DFT results

Ti2CuAl (Cmmm, orthorhombic), +3.6% uniaxial deformation along [100] by PET-OMat-S (machine-learned potential) → energy relative to the unstrained cell 2.265 meV/atom, uniaxial stress, positive in tension 1.424 GPa
TaIrO4 (P21/c, monoclinic), at 5 GPa by r2SCAN → lattice constant a 4.967 Å, lattice constant b 4.932 Å, lattice constant c 4.945 Å, density 11.98 g/cm³, mean distance to the nearest neighbour 2.002 Å, shortest distance from Ta to its first shell of neighbours 1.984 Å
ordered Sn0.75Si0.25O2 (R-3, rhombohedral) by MACE-MPA-0 (machine-learned potential) → bulk modulus 233 GPa
Ti2GaAl (P4/mmm), +2.25% biaxial strain in the (001) plane, other dimensions held by MACE-MPA-0 (machine-learned potential) → lowest optical phonon at the zone centre (negative if imaginary) 132.9 cm⁻¹
LaBiAl2O6 (P-3m1, trigonal) by PBE → density 6.120 g/cm³, mean distance to the nearest neighbour 1.977 Å, lattice constant a 3.660 Å, lattice constant c 11.65 Å, mean distance from the Bi site to its 6 nearest neighbours 2.389 Å
KNbO3 (Pm-3m, cubic), applied [001]–[110] shear of +2.25% by HSE03 → computed smallest direct gap 3.017 eV
RbGaF4 (I-4m2, tetragonal) by LDA → electron effective mass 0.57 m_e
AlIr (R-3m, rhombohedral) by SCAN → density of states within about 0.2 eV of the Fermi level 0.488 states/eV per atom, mean Fermi velocity 7.428 10⁵ m/s
rutile TiO2 by PBEsol (remark: without LO-TO splitting) → highest zone-center phonon 796 cm-1 [expt.: highest zone-centre phonon = 828 cm⁻¹ (300 K, polarised Raman)]
HfTiNbN3 (Imm2, orthorhombic) by PBEsol → lattice constant a 3.086 Å, lattice constant b 4.358 Å, lattice constant c 9.319 Å, density 9.575 g/cm³, mean distance to the nearest neighbour 2.156 Å
LaAlO3 (Imma, orthorhombic), applied [100]–[010] shear of +1.12% by AM05 → computed smallest direct gap 3.783 eV [expt.: unstrained LaAlO3 (R-3c): band gap = 5.6 eV (single crystal, optical measurement)]
Hf2Zr3O10 (R-3m) by TPSS → computed smallest direct gap 3.842 eV